Computed values

| formula | symmetry | system | theory | remark | result | experiment |
|---|---|---|---|---|---|---|
| Zn3STe2 | Imm2 | (010)-oriented surface, 12.4 Å thick | DFT (r2SCAN) | - | E_surf 0.3 J/m² | - |
| Al2PAs | R3 | Si substituting for P (site 1 of 2), 1 in 8 | MACE-MPA-0 (machine-learned potential) | - | substitution energy 1.5 eV | - |
| AgZr4 | I4/mmm | neutral native Zr interstitial (Zr_i), cell size N_atoms = 25 | DFT (r2SCAN) | - | DOS within ~0.4 eV of EF 0.996 states/eV per atom | - |
| In2Zr4N | I41/amd | (110)-oriented surface, 7.8 Å thick | SevenNet-l3i5 (machine-learned potential) | - | E_surf 1.3 J/m² | - |
| InGaNAs | Pmm2 | neutral Ga vacancy, 32-atom cell | DFT (r2SCAN) | - | largest host-atom relaxation distance 0.498 Å | - |
| Sn3In8 | C2/m | (100)-oriented surface, 15.3 Å thick | GAM | doubtful: the cells may differ in a second way, such as a distortion that only some of them made, so their differences needn't come from the stated change | work function φ 3.8 eV | - |
| Zr3Hf2S7Se3 | - | Ti atom occupying a Hf lattice site (Ti_Hf) (next to 2 S and 4 Se) in a sheet, 1 out of 4 | DFT (PBEsol) | doubtful: it relaxed to a cell whose proportions differ from the given one's by over 8% | ionization potential (IP) 5.8 eV | - |
| Au4In3Sn3Sb2 | Cm | neutral Sn-on-Au antisite (next to 5 In and 3 Sb), 36-atom cell, from the pure elements | vdW-DF-C09 | doubtful: it includes the strain energy of another functional's geometry | formation energy 1.0 eV | - |
| Pd3CuIr4 | C222 | - | DFT (r2SCAN) | - | formation energy from the elements 0.1 eV atom⁻¹ | - |
| IrNiSi | P4/nmm | (001) surface, 11.9 Å film | DFT (PBEsol) | - | DOS within ~0.2 eV of EF 0.832 states/eV per atom | - |
| SrRuO3 | P63/mmc | - | SevenNet-l3i5 (machine-learned potential) | - | C44 24.60 GPa; maximum phonon frequency at Γ (simulation cell) 704.1 cm-1; νH 0.370; isotropic aggregate VP 5.316 km s⁻¹; shear sound speed (polycrystalline) 2.413 km s⁻¹; Debye temperature derived from elastic moduli 343.7 K | SrRuO3 (Pnma): Poisson's ratio = 0.343 (polycrystal, 97% dense, ultrasonic pulse-echo), longitudinal speed of sound = 6.312 km/s (polycrystal, 295 K, experimental column of Table IV), transverse speed of sound = 3.08 km/s (at 97% of the theoretical density, at room temperature, by ultrasonic pulse-echo, on a sintered polycrystal); SrRuO3 (orthorhombic distorted perovskite, Pnma): Debye temperature = 368 K (ceramic, calorimetric, thermal relaxation calorimetry) |
| β-B3Si | - | N atom occupying a B lattice site (N_B) (site 4 of 4), 1 out of 24 | DFT (r2SCAN) | - | computed max. energy gap near EF 0.948 eV; computed gap between the highest occupied and lowest unoccupied levels 0.000 eV | undoped B3Si (Imma): band gap = 2.0 eV (diffuse reflectance) |
| Pb5SnSe8 | C2/m | - | rVV10 | - | mean atomic volume 31 Å^3/atom | - |
| Cu2NiCo4 | R3m | Ir atom occupying a Co lattice site (Ir_Co) (next to 6 Co, 3 Cu and 3 Ni), doped with 25% iridium | DFT-LDA | - | DOS within ~0.4 eV of EF 1.169 states/eV per atom; DOS spin polarization near EF -45.63 %; total spin moment per cell 5.546 μB; max. atomic spin moment ms 1.654 μB | - |
| Fe3RhCo2 | P4/mmm | (110) surface, 6.0 Å film | DFT (r2SCAN) | - | DOS within ~0.2 eV of EF 0.530 states/eV per atom; DOS spin polarization near EF -41.23 %; max. atomic spin moment ms 3.221 μB | - |
| FeNbF6 | Fm-3m | neutral F vacancy, 32-atom cell, from the pure elements | DFT (PBEsol) | - | formation energy 5.5 eV | - |